Crystal, Symmetry, System, Functional, Result, experiment
LiCuO (lithium copper oxide), "Cmme, orthorhombic", -, PBEsol, density ρ 3.924 g/cc; mean nearest-neighbour distance 1.818 Å; cell length a 5.495 Å; b lattice parameter 5.988 Å; lattice parameter c 4.449 Å; ⟨d⟩ from the Li site to its 2 NNs 1.816 Å, -
Ca-Pb compound Ca3Pb, "Pm-3m, cubic", -1% biaxial strain parallel to (110), r2SCAN, density ρ 4.304 g/cc; mean nearest-neighbour distance 3.533 Å; minimum distance from Ca to its nearest neighbors 3.533 Å; longest Ca bond length in the first coordination shell 3.579 Å; out-of-plane strain ε_⊥ for the (110) orientation 0.289 %, -
Pt-Fe compound PtFe5, "P-3m1, trigonal", -, PBEsol, density ρ 10.71 g/cc; mean nearest-neighbour distance 2.501 Å; cell length a 2.642 Å; lattice parameter c 12.16 Å; ⟨d⟩ from the Fe site to its 12 NNs 2.578 Å, -
Sn2SbVO6, "Pmm2, orthorhombic", -, PBEsol, density ρ 5.947 g/cc; mean nearest-neighbour distance 1.976 Å; cell length a 3.834 Å; b lattice parameter 5.629 Å; lattice parameter c 6.548 Å; ⟨d⟩ from the V site to its 4 NNs 1.857 Å, -
Ba2CoMoO6 (barium cobalt molybdenum oxide), "P4/mmm, tetragonal", -, PBEsol, density ρ 6.750 g/cc; mean nearest-neighbour distance 2.097 Å; cell length a 3.956 Å; lattice parameter c 8.261 Å; ⟨d⟩ from the Co site to its 6 NNs 2.069 Å, -
α-Sr2VO4, I4/mmm, -, PBEsol, density ρ 5.394 g/cc; mean nearest-neighbour distance 2.078 Å; cell length a 3.772 Å; lattice parameter c 12.56 Å; ⟨d⟩ from the V site to its 6 NNs 1.918 Å, "a = 3.837, c = 12.543 Å (powder, 280 K, high-resolution synchrotron XRD)"
SnTe (tin monotelluride), "Cmcm, orthorhombic", -, rev-vdW-DF2, density ρ 6.423 g/cc; mean nearest-neighbour distance 2.944 Å; cell length a 4.513 Å; b lattice parameter 12.37 Å; lattice parameter c 4.563 Å; ⟨d⟩ from the Te site to its 5 NNs 3.157 Å, SnTe (Fm-3m): density = 6.478 g/cm³
HgSbNI2, "Amm2, orthorhombic", -, rev-vdW-DF2, density ρ 5.969 g/cc; mean nearest-neighbour distance 2.398 Å; cell length a 4.042 Å; b lattice parameter 10.80 Å; lattice parameter c 7.523 Å; Sb-site bond distance averaged over the first neighbor shell 1.854 Å, -
Sc2V2NiCu, P4/mmm, -, PBEsol, density ρ 5.780 g/cc; mean nearest-neighbour distance 2.651 Å; cell length a 2.950 Å; lattice parameter c 10.36 Å; ⟨d⟩ from the Cu site to its 12 NNs 2.843 Å, -
GaAlN2, R3m, R3m order with 50% unlike pairs, PBE, density ρ 4.613 g/cc; mean nearest-neighbour distance 1.919 Å, -
YPb2TaO6 (yttrium lead tantalum oxide), "P4/mmm, tetragonal", -, PBE, density ρ 8.629 g/cc; mean nearest-neighbour distance 2.205 Å; cell length a 4.219 Å; lattice parameter c 8.434 Å; ⟨d⟩ from the Y site to its 6 NNs 2.164 Å, -
"SbO2 (antimony(III,V) oxide)", "P4_2/mnm, tetragonal", -, r2SCAN, density ρ 6.311 g/cc; mean nearest-neighbour distance 2.126 Å; cell length a 4.917 Å; lattice parameter c 3.347 Å; ⟨d⟩ from the Sb site to its 6 NNs 2.142 Å, "SbO2 (cervantite, Pna21): density = 6.64 g/cm³ (synthetic)"
In3ScAl2N6 (indium scandium aluminum nitride), "Cm, monoclinic", -, PBE, density ρ 5.264 g/cc; mean nearest-neighbour distance 2.003 Å; cell length a 12.56 Å; b lattice parameter 3.407 Å; lattice parameter c 8.056 Å; β (conventional cell) 105.2 °, -
Au-Ag-Sn compound AuAg3Sn4, "Pmma, orthorhombic", -, r2SCAN, density ρ 8.938 g/cc; mean nearest-neighbour distance 2.835 Å; cell length a 5.579 Å; b lattice parameter 4.436 Å; lattice parameter c 14.94 Å; ⟨d⟩ from the Ag site to its 8 NNs 2.864 Å, -
Ni-Mn-Al compound Ni4MnAl3, "Im-3m, cubic", -, PBE, density ρ 6.340 g/cc; mean nearest-neighbour distance 2.507 Å; cell length a 5.791 Å; ⟨d⟩ from the Al site to its 12 NNs 2.637 Å, -
In (indium metal), "I4/mmm, tetragonal", -, PBEsol, density ρ 7.468 g/cc; mean nearest-neighbour distance 3.213 Å; ⟨d⟩ from the In site to its 8 NNs 3.213 Å, "density = 7.31 g/cm³ (A6, 298 K)"